{"formula": "NiMn2Cr3O8", "sg": "R-3m", "xc": "r²SCAN", "remark": "the magnetic order is undecided", "total magnetic moment per atom [μ_B/atom]": 0.3}
{"formula": "CrOF", "sg": "P4₂/mmc", "xc": "r²SCAN+rVV10", "highest magnetic moment on any atom [μ_B]": 2.37, "magnetization [T]": 0.00, "magnetic energy difference ΔE = E_other − EFM (lowest-energy other order) [meV per magnetic atom]": -31}
{"formula": "Rb₂VCl₄F", "sg": "P4/mmm", "xc": "r²SCAN+U", "bulk modulus [GPa]": 19}
{"formula": "NaAgAl₂S₄", "sg": "Pc", "xc": "r²SCAN", "V/N [Å³ per atom]": 22}
{"formula": "Ba₃Mn₂Ni₄As₆", "sg": "Fmmm", "xc": "r²SCAN", "E_form [eV/atom]": -0.8}
{"formula": "Li₂Ni₃O₆", "sg": "C2/m", "xc": "r²SCAN", "E_form [eV/atom]": -1.4}
{"formula": "Li₄(BF₄)₃F", "sg": "R3", "xc": "PBE", "calculated bandgap energy [eV]": 8.1}
{"formula": "KNaSi₈", "sg": "Pm", "xc": "r²SCAN+rVV10", "calculated bandgap energy [eV]": 0.0}
{"formula": "ThV2O7", "sg": "I4/mmm", "xc": "the learned potential PET-OMATPES, at its own relaxed structure and not DFT's", "MLIP-relaxed volume [Å³ per atom]": 12.01, "formation energy from a machine learning potential at its own optimized geometries [eV/atom]": -2.856, "formation energy with respect to competing phases, with relaxations and energies from the same ML interatomic potential [meV/atom]": 123, "expt.": "ThV2O7 (Pna21): volume = 14.23 Å³/atom (293 K, diffraction)"}
{"formula": "Ca2ScInSe5", "sg": "P-3m1", "xc": "r²SCAN", "calculated bandgap energy [eV]": 0.7}
{"formula": "BeCrO₄", "sg": "Cc", "xc": "r²SCAN+U", "E_form [eV/atom]": -2.0}
{"formula": "Rb3Mg2Br4F7", "sg": "I4/mmm", "xc": "r²SCAN+rVV10", "V/N [Å³ per atom]": 20}
{"formula": "PuF₄", "sg": "I4₁/amd", "xc": "r²SCAN", "E_form [eV/atom]": -3.8, "expt.": "PuF4 (monoclinic, C2/c): formation enthalpy = -1734 kJ/mol, or -3.594 eV/atom"}
{"formula": "SrPd₂Pt₆Te", "sg": "P6/mmm", "xc": "r²SCAN", "theoretical density [g cm⁻³]": 14.67, "cohesive energy Ec [eV/atom]": 4.87, "DOS at EF [per eV per atom]": 1.006}
{"formula": "LiScS₂", "sg": "R3̄m", "xc": "PBE", "bulk modulus [GPa]": 55}
{"formula": "SbTeCl", "sg": "P3m1", "xc": "r²SCAN+rVV10", "theoretical density [g cm⁻³]": 5.06, "energy above the convex hull of competing phases [meV/atom]": 4, "cohesive energy Ec [eV/atom]": 2.76}